First-principles data

Q: What does r²SCAN-L give for TaCuAg [P4/nmm]?
A: The mean atomic volume is 16.0 A^3/atom.

Task: estimate the r²SCAN result for Ga6AlP5As2 [R3m].
Answer: mean atomic volume 21.0 A^3/atom

Q: What does rigid-ion Morse (force field) give for ordered Mg0.5Zn0.5O [P4/nmm]?
A: The mean atomic volume is 9.3 A^3/atom.

Task: estimate the r²SCAN+rVV10 result for Sc2GeSi2 [P4/mbm].
Answer: mean atomic volume 17.8 A^3/atom

Task: estimate the GGA-PBEsol result for Rb2PI5 [I4mm].
Answer: mean atomic volume 42.8 A^3/atom

Task: estimate the GGA-PBEsol result for SrPtGe3 [Fmm2].
Answer: mean atomic volume 20.2 A^3/atom

Q: What does r²SCAN+D3(BJ) give for Zr2TaIr [Cmmm]?
A: The mean atomic volume is 18.7 A^3/atom.

Task: estimate the r²SCAN result for Ti5Cd [P2/m].
Answer: mean atomic volume 17.7 A^3/atom

Task: estimate the GGA-PBEsol result for SrCdO2 [P4/mmm].
Answer: mean atomic volume 15.6 A^3/atom

Q: What does LDA give for Pt4Zn3Al [I4/mmm]?
A: The mean atomic volume is 13.8 A^3/atom.

As measured, CsO2 (I4/mmm) has a volume of 24.55 Å³/atom (diffraction).
Task: estimate the GGA-PBEsol result for tetragonal cesium superoxide.
Answer: mean atomic volume 22.2 A^3/atom

Experiment gives unstrained VB (Cmcm) a volume of 9.16 Å³/atom (295 K, diffraction).
Q: What does r²SCAN give for CrB-type vanadium monoboride ((100) plane strained biaxially by +2.4%)?
A: The mean atomic volume is 9.3 A^3/atom.

Task: estimate the SevenNet-0 (machine-learned potential) result for Rh2NiCu4 [I4/mmm] (remark: doubtful: it relaxed to a cell whose proportions differ from the given one's by over 8%).
Answer: mean atomic volume 14.1 A^3/atom

Q: What does WC give for SrAlPdGe2 [I-4m2]?
A: The mean atomic volume is 19.7 A^3/atom.

Task: estimate the PET-OMat-S (machine-learned potential) result for NiIn4 [Pm-3m].
Answer: mean atomic volume 25.2 A^3/atom

Task: estimate the r²SCAN+D3(BJ) result for TiTeSe4 [C2/m].
Answer: mean atomic volume 25.0 A^3/atom

Q: What does r²SCAN+D3(BJ) give for InAl3P3As [Pmm2] ((001) plane strained biaxially by +1.5%)?
A: The mean atomic volume is 22.3 A^3/atom.

Task: estimate the vdW-DF3-opt1 result for Mo3Ag [Cmmm].
Answer: mean atomic volume 15.8 A^3/atom

Q: What does r²SCAN-L give for TiHfCAs [P-6m2]?
A: The mean atomic volume is 14.6 A^3/atom.

Q: What does HSE give for Sr2Ni2Ru2Si3Ge [C2] ((001) plane strained biaxially by -1.5%)?
A: The mean atomic volume is 17.1 A^3/atom.

Q: What does MS0 give for V2Pt3Zn [P4/mmm]?
A: The mean atomic volume is 13.8 A^3/atom.

Q: What does HSE06+D3(BJ) give for BiSbAlS4I [Cm]?
A: The mean atomic volume is 23.5 A^3/atom.

Q: What does PBEsol+D3(BJ) give for ordered Cd0.5Hg0.5Te [I-42d]?
A: The mean atomic volume is 33.9 A^3/atom.

Task: estimate the r²SCAN result for Sr6Ag3AlSn2 [C2] (uniaxial strain ∥ [001]: -1%).
Answer: mean atomic volume 33.1 A^3/atom